DFT results

Compound	Symmetry	Case	Theory	Remark	Highest optical phonon frequency at Γ [cm^-1]	lab value
C2SiTi	R3m	-	GGA-PBEsol	without LO-TO splitting	810	-
ordered GaAs0.5Sb0.5	Cm	uniaxial strain ∥ [100]: -3%	GGA-PBEsol	without LO-TO splitting	265	-
Cs2SrMgBr6	Fm-3m	-	GGA-PBEsol	without LO-TO splitting	232	-
ScTiMn4	F-43m	-	r²SCAN	doubtful; without LO-TO splitting	352	-
OSc6	P-31m	at 1.5 GPa	GGA-PBEsol	without LO-TO splitting	389	-
AuNaS2	C2/m	-	GGA-PBEsol	without LO-TO splitting	329	-
AlNiP	P4/nmm	-	PET-OMat-S (machine-learned potential)	without LO-TO splitting	437	-
HfIrSn	F-43m	-	PET-OMat-S (machine-learned potential)	without LO-TO splitting	143	-
Hf3Se2	I4/mmm	-	LDA	without LO-TO splitting	203	-
ordered RbNa0.5Li0.5S	P-4m2	fixed K2NaLiS2 cell	GGA-PBEsol	without LO-TO splitting	329	-
AlNi2Si2	P-3m1	-	r²SCAN	without LO-TO splitting	415	-
D022 vanadium trialuminide	-	(110) plane strained biaxially by +1%, remaining dimensions unchanged	MACE-MPA-0 (machine-learned potential)	without LO-TO splitting	329	-
Br6K2LaRb	R3	-	r²SCAN	without LO-TO splitting	159	-
CsGeSbI6	P312	at 3 GPa	MACE-MPA-0 (machine-learned potential)	without LO-TO splitting	175	-
Al4As5Sc	I-4	-	GFN1-xTB (tight binding)	without LO-TO splitting	395	-
K3LuNb2O8	P-3m1	-	r²SCAN+D3(BJ)-ATM	without LO-TO splitting	902	-
CsCl-type TlY	Pm-3m	-	PET-OMAD-S (machine-learned potential)	without LO-TO splitting	103	-
CaLaRh2	P4/mmm	-	PET-OMat-S (machine-learned potential)	without LO-TO splitting	215	-
KLi2F3	Immm	-1.6% biaxial strain in the (010) plane	HISS	without LO-TO splitting	514	-
HfRu3Zr2	P4/mmm	uniaxial strain ∥ [001]: -3%	r²SCAN	without LO-TO splitting	279	-
NiS6F2	C2/m	-	r²SCAN+rVV10	without LO-TO splitting	628	-
alpha-cristobalite silica	-	uniaxial strain ∥ [001]: +3%	GGA-PBEsol	without LO-TO splitting	1192	unstrained SiO2 (P41212): highest zone-centre phonon = 1196 cm⁻¹ (powder, infrared spectroscopy)
CdO4Sc2	R3m	fixed Sc2ZnO4 cell	GGA-PBEsol	without LO-TO splitting	699	-
RuPb2	I4/mcm	at 4.5 GPa	r²SCAN	without LO-TO splitting	192	-
silver tantalate (AgTaO3)	C2/m	-1.6% isotropic strain within the (010) plane	r²SCAN	without LO-TO splitting	938	-
ordered ZnS0.6Se0.2Te0.2	R3m	+3% isotropic strain within the (10-10) plane	GGA-PBEsol	without LO-TO splitting	312	-
Al3BN4	P-43m	-	r²SCAN+D4	without LO-TO splitting	791	-
double perovskite GeLa2MgO6	-	at 10 GPa	HSE06	without LO-TO splitting	794	-
Sr2TeBr2	R-3m	+1.5% uniaxial strain along [0001]	rev-vdW-DF2	without LO-TO splitting	159	-
pyrochlore calcium pyrotantalate	-	-	r²SCAN	without LO-TO splitting	911	-
Al2B4N3P3	C222	-	GGA-PBEsol	without LO-TO splitting	870	-
Ag2CdSe3SiTe	Cm	(100) plane strained biaxially by +3%, remaining dimensions unchanged	PET-OMAD-S (machine-learned potential)	without LO-TO splitting	363	-